Formula; Space group; Case; Method; Remark; Result; measured
hexagonal FeCo2; P-6m2, No. 187; (11-20) slab, slab thickness = 3.7 Å; DFT (LDA); -; "density of states within about 0.2 eV of the Fermi level 1.202 states/eV per atom; spin polarisation near the Fermi level -59.18 %; largest spin moment on one atom 2.785 μB"; -
orthorhombic Pt2GeSi; Pmn21, No. 31; (100) slab, slab thickness = 5.4 Å; revPBE; -; work function 4.63 eV; -
tetragonal SnPb2CGe2; I-4m2, No. 119; -; r²SCAN+SOC; -; density of states within about 0.2 eV of the Fermi level 0.224 states/eV per atom; -
tetragonal ScPO4; I-4, No. 82; Pb_Sc, site fraction 1/4; DFT (PBE); -; "mean distance from the doped site to its 4 nearest neighbours 2.266 Å; change in volume per atom -6.276 %"; -
monoclinic Hf2S2SeTe; Pm, No. 6; neutral F_i, cell size N_atoms = 24; DFT (LDA); -; density of states within about 0.4 eV of the Fermi level 0.173 states/eV per atom; -
monoclinic HfO2; P21/c; -; DFT (PBE); -; formation energy -3.57 eV per atom; formation enthalpy -1140 kJ/mol (monoclinic, 298 K)
monoclinic FeNiB2; P21/m, No. 11; (010) slab, slab thickness = 4.5 Å; DFT (PBE); doubtful; density of states within about 0.2 eV of the Fermi level 0.655 states/eV per atom; -
trigonal HfSTe; P3m1, No. 156; ultrathin sheet, 3 layers thick; vdW-DF-C09; doubtful; work function 4.85 eV; -
rocksalt GeC; Fm-3m, No. 225; (001) slab, slab thickness = 10.9 Å; DFT (PBEsol); -; surface energy 0.84 J/m²; -
orthorhombic K2S3; Cmc21, No. 36; (100) slab, slab thickness = 7.1 Å; PBE0@PBE; -; computed band gap 3.52 eV; -
orthorhombic Cd3SSe2; Cmc21, No. 36; -; DFT (r2SCAN); -; formation energy -0.76 eV per atom; -
marcasite-type RuSb2; -; (010) slab, slab thickness = 13.3 Å; DFT (r2SCAN); -; ionization energy 4.80 eV; -
TiO2-II; Pbcn; -; DFT (r2SCAN); -; computed band gap 3.05 eV; TiO2 (Pbcn): optical gap 3.18 eV (nanostructure, roughly, taken as an indirect gap, at an unstated temperature, by EELS and diffuse reflectance, on a nanocrystalline powder)
orthorhombic Ti4Fe5CoGa2; Amm2, No. 38; -; DFT (r2SCAN); doubtful; "density of states within about 0.4 eV of the Fermi level 0.550 states/eV per atom; spin polarisation near the Fermi level 0.55 %; largest spin moment on one atom 2.350 μB"; -
rhombohedral Rb3Au3Sb2; R-3m, No. 166; Pt_Au, site fraction 1/12; DFT (PBEsol); -; "net spin moment of the cell 0.983 μB; largest spin moment on one atom 0.224 μB"; -
monoclinic Ta3Nb4VC6N2; Cm, No. 8; -; r²SCAN+SOC; doubtful: it includes the strain energy of another functional's geometry; energy of mixing from Ta3Nb4VN8 and Ta3Nb4VC8 in the Cm structure -4.085 meV/atom; -
ZrTiN2; R-3m; (11-20) surface, 7.8 Å film; DFT (PBEsol); -; surface energy 2.89 J/m²; -
monoclinic Sc3Ga2N5; C2/m, No. 12; -; DFT (PBEsol); without LO-TO splitting; highest zone-center phonon 661 cm⁻¹; -
monoclinic Hg3Cd2SeTe4; Cm, No. 8; -; DFT (r2SCAN); -; "density 6.888 g/cm³; mean distance to the nearest neighbour 2.777 Å; lattice constant a 23.85 Å; lattice constant b 4.595 Å; lattice constant c 6.472 Å; β of the conventional cell 105.7 °"; -
GaAl2P3; Imm2; (010) surface, 17.4 Å film; HSE06@PBE; -; electron affinity 4.17 eV; -
Ga3PAs2; Imm2; (100) surface, 5.9 Å film; revPBE+D3(BJ); -; computed band gap 0.29 eV; -
Hg3SeTe2; I-4m2; (100) surface, 6.8 Å film; DFT (PBEsol); -; electron affinity 4.40 eV; -
orthorhombic Sn2SSe; Pmc21, No. 26; -; DFT (PBE); doubtful: it includes the strain energy of another functional's geometry; formation energy -0.42 eV per atom; -
NiZnAl4; I422; (100) surface, 12.1 Å film; DFT (PBEsol); -; density of states within about 0.2 eV of the Fermi level 0.443 states/eV per atom; -
monoclinic Li4Mn3FeAs4O16; Pm, No. 6; -; DFT (r2SCAN); not the ground state; "largest spin moment on one atom 4.195 μB; energy of mixing from LiMnAsO4 and LiFeAsO4 in the Pnma structure 0.841 meV/atom"; -
SnSiGe2S8; C2; -; DFT (PBEsol); -; "hole mass (harmonic mean over directions) 0.709 m_e; energy of mixing from SiGe3S8 and Sn3SiS8 in the C2 structure 2.211 meV/atom"; -
monoclinic W5Mo2; C2/m, No. 12; -; DFT (PBE); -; density of states within about 0.2 eV of the Fermi level 0.510 states/eV per atom; -
ZnGa2S4; -; Cu_Zn in a sheet, site fraction 1/4; PBE+D3; doubtful: it includes the strain energy of another functional's geometry; substitution energy 1.36 eV; -
diaspore (HAlO2); -; (010) slab, slab thickness = 4.3 Å; DFT (PBEsol); -; surface energy 1.82 J/m²; HAlO2 (boehmite, Cmcm): mean surface energy 0.5 J/m² (surface enthalpy)
orthorhombic CoNiAl2; Pmma, No. 51; (100) slab, slab thickness = 4.0 Å; DFT (PBEsol); -; work function 4.77 eV; -
In2AsSb; P-4m2; Sn substituting for As, 1 in 8; DFT (r2SCAN); -; "lattice constant a 4.497 Å; lattice constant c 6.368 Å; mean distance from the doped site to its 4 nearest neighbours 2.792 Å; change in volume per atom 1.250 %"; -
cubic perovskite RbMgF3; -; -; hybrid DFT (HSE06); -; "computed widest gap near the Fermi level 9.584 eV; computed gap between filled and empty levels 9.584 eV"; -